crystal; symmetry; case; functional; remark; result; measured
CaPd₂; Fd3̄m; lattice fixed to that of CaNi₂; PBEsol; -; DOS near EF (about ±0.2 eV) 0.548 states/eV per atom; -
ordered Sc₀.₅In₀.₅N; R3̄m; uniaxial strain ε = -1.5% along [0001]; PBE; -; electron effective mass m* 0.74 m0; -
ordered Sc₀.₅Ga₀.₅N; P3m1; (112̄0) biaxial strain, ε∥ = +4.5%, ε⊥ = 0; PBEsol; doubtful; directionally averaged hole effective mass (harmonic mean) 0.966 m0; -
ordered Sn₀.₅Si₀.₅O₂; P2₁; -; PBEsol; -; theoretical energy gap 3.10 eV; -
Si3Sn; P-4m2; -0.8% biaxial strain in the (001) plane; HSE06@PBE; -; theoretical energy gap 0.67 eV; -
ISb₂Se₈; I422; -; PBE; -; "theoretical density 4.994 g cm⁻³; average distance from each atom to its closest neighbor 2.578 Å; a-axis lattice constant 9.233 Å; cell length c 15.63 Å; average of the 8 shortest interatomic distances from the Sb site 3.022 Å"; -
ordered Zr₀.₅Hf₀.₅N; P4/mmm; -; MACE-MPA-0 (machine-learned potential); -; bulk elastic modulus 267 GPa; -
ordered Ge₀.₅Si₀.₅O₂; Ima2; -; PBEsol; -; "theoretical density 2.218 g cm⁻³; average distance from each atom to its closest neighbor 1.651 Å; a-axis lattice constant 5.400 Å; unit cell dimension b 9.190 Å; cell length c 9.940 Å; average of the 4 shortest interatomic distances from the Ge site 1.728 Å"; -
Ge₃Pb₃Sn₂; Pm; -; LDA; -; V/N 32.0 Å^3/atom; -
Au3TaSe2Te2; Cmm2; -; PBEsol; -; electron effective mass m* 0.23 m0; -
SnC; R3m; -; PET-MAD-S 1.6 (machine-learned potential); -; V/N 16.1 Å^3/atom; -
layered Li₂MnO₃; -; pressure: 9 GPa; LDA; -; "a-axis lattice constant 4.743 Å; unit cell dimension b 8.207 Å; cell length c 4.790 Å; theoretical density 4.411 g cm⁻³; average distance from each atom to its closest neighbor 1.893 Å; shortest Mn–neighbor distance in the first coordination shell 1.859 Å"; "Li2MnO3 (monoclinic C/2m, C2/m) at ambient pressure: density = 3.868 g/cm³ (powder, pycnometry); Li2MnO3 (monoclinic layered, C2/m): a = 4.926, b = 8.512, c = 5.022 Å (powder XRD, on the paper's own axes)"
ZB InP; -; -; HSE06; -; theoretical lowest direct band-gap energy E_dir 1.048 eV; band gap = 1.29 eV (298 K)
O₆PbSnTi₂; Fm3̄m; -; SevenNet-0 (machine-learned potential); -; V/N 12.4 Å^3/atom; -
9R Cu; -; -; LDA; -; V/N 10.8 Å^3/atom; Cu (Fm-3m): volume = 11.81 Å³/atom (diffraction)
FeO₆Pb₂Ta; Fm3̄m; uniaxial strain ε = +2% along [111]; vdW-DF-C09; not the ground state; total magnetic moment per atom 0.50 μB/atom; -